- B27-TiB: DFT-r2SCAN ΔHf -0.90 eV atom⁻¹; vs expt.: formation enthalpy = -160.25 kJ/mol, or -0.83042 eV/atom (single crystal, 298.15 K, reduced from 2340 K using estimated entropy and heat capacity; uncertainty 38 kJ/mol, Knudsen effusion mass spectrometry)
- ZnBr2 [I41/acd]: DFT-r2SCAN ΔHf -1.04 eV atom⁻¹; vs expt.: formation enthalpy = -328.7 kJ/mol (298 K)
- YB4 [P4/mbm]: rev-vdW-DF2 volume 10.1 Å³ per atom; vs expt.: volume = 10.16 Å³/atom (diffraction)
- A15 PbNb3 [Pm-3n, #223]: r2SCAN0 lattice parameter a 5.322 angstrom; vs expt.: a = 5.27 Å (Cr3Si type)
- ErPdBi [F-43m]: r2SCAN+D3 ΔHf -1.05 eV atom⁻¹
- B1 NaBr: r2SCAN+D4 elastic constant C33 50.0 GPa, elastic constant C44 11.0 GPa, elastic constant C66 11.0 GPa; vs expt.: C44 = 9.98 GPa (cubic, single crystal, 300 K)
- alpha-IrLi2O3: LAK (remark: in its own antiferromagnetic order) net spin moment 0.00 μB per atom
- HgTlCl3 [Pnma, #62]: LAK lattice parameter a 9.358 angstrom, cell length b 4.444 angstrom, c-axis lattice parameter 14.173 angstrom; vs expt.: a = 9.16, b = 4.355, c = 14.04 Å (powder X-ray diffraction, on the paper's own axes)
- tetragonal Na3PS4: r2SCAN+D3 lattice parameter a 6.843 angstrom, c-axis lattice parameter 7.020 angstrom; vs expt.: a = 6.956, c = 7.088 Å (tetragonal, powder XRD)
- CdI2-type MgI2: HSEsol volume 34.9 Å³ per atom; vs expt.: volume = 34.18 Å³/atom (150 K, diffraction)
- ZnWO4 [P2/c], on the r2SCAN structure: CAM-B3LYP calculated direct gap Eg^dir 7.52 eV
- YCu2 [Imma]: PET-MAD (a learned potential that was trained on r2SCAN), at its own relaxed structure and not DFT's ΔHf -0.25 eV atom⁻¹
- WNa3O4Cl [P4/nmm, #129]: DFT (LDA) lattice parameter a 7.328 angstrom, c-axis lattice parameter 5.195 angstrom; vs expt.: a = 7.518, c = 5.36 Å (293 K, diffraction)
- rutile MnF2 [P42/mnm], on the r2SCAN+U structure: DFT-PBEsol (remark: on the structure from r²SCAN+U) ε∞ 2.96; vs expt.: electronic permittivity = 2.25 (rutile, single crystal, along c, infrared reflectivity)
- C40 VSi2: OFR2 net spin moment 0.00 μB per atom
- CoPS3 [C2/m, #12]: vdW-DF3-opt2 volume 17.2 Å³ per atom
- Li2B4O7 [I41cd, #110], on the r2SCAN structure: diffusion Monte Carlo cohesive energy 6.23 eV atom⁻¹
- B1 RbI: HSE06+D3 calculated direct gap Eg^dir 5.02 eV; vs expt.: optical gap = 5.7 eV (lowest absorption peak)
- In2Ag2GeSe6 [Cc, #9], on the r2SCAN+rVV10 structure: G0W0@r2SCAN, plus r2SCAN's shift by spin-orbit coupling calculated band gap Eg 1.49 eV; vs expt.: optical gap = 1.59 eV (single crystal, 200 K)
- alpha-BeH2 [Ibam, #72]: r2SCANh orientation-averaged shear modulus G 26.5 GPa, isotropic modulus of elasticity E 60.0 GPa, isotropic Poisson's ratio 0.132, elastic constant C11 50.3 GPa, elastic constant C12 2.0 GPa, elastic constant C13 2.9 GPa
- hexagonal MnHoO3 [P63cm, #185]: r2SCAN+D4 volume 12.1 Å³ per atom; vs expt.: volume = 12.43 Å³/atom (diffraction)
- B1 SrS, on the r2SCAN+rVV10 structure: r2SCAN0 calculated direct gap Eg^dir 4.93 eV; vs expt.: smallest direct gap = 4.83 eV (NaCl structure, 2 K, at X)
- Ta2AlC MAX phase [P63/mmc]: PBE+D3 volume 14.1 Å³ per atom
- Ba3P3O10Cl [Pca21, #29]: rVV10 ΔHf -2.81 eV atom⁻¹
- Rb2CO3 [P21/c, #14]: r2SCAN+D4 lattice parameter a 5.856 angstrom, cell length b 10.068 angstrom, c-axis lattice parameter 7.273 angstrom, β 98.84 °
- alpha-Sn2Pd: r2SCANh ΔHf -0.35 eV atom⁻¹; vs expt.: formation enthalpy = -150 kJ/mol (at 300 K, by direct drop calorimetry)
- Cu2CdSiS4 [Pmn21]: rVV10 ΔHf -0.55 eV atom⁻¹
- B1 YbAs: r2SCANh (remark: in its own antiferromagnetic order) net spin moment 0.00 μB per atom
- PbFCl-type BaClF: DFT-HSE06 lattice parameter a 4.411 angstrom, c-axis lattice parameter 7.272 angstrom; vs expt.: a = 4.394 Å (PbFCl type)
- B6P [R-3m, #166], on the r2SCAN structure: CAM-B3LYP calculated direct gap Eg^dir 6.56 eV
- hexagonal GaInO3, on the r2SCAN structure: PBE0 calculated band gap Eg 3.98 eV; vs expt.: GaInO3 (β-Ga2O3 type, C2/m): band gap = 3.3 eV (approximate)
- Be4B [P4/nmm, #129]: vdW-DF3-opt2 bulk modulus 141 GPa; vs expt.: bulk modulus = 123 GPa (298 K, adiabatic)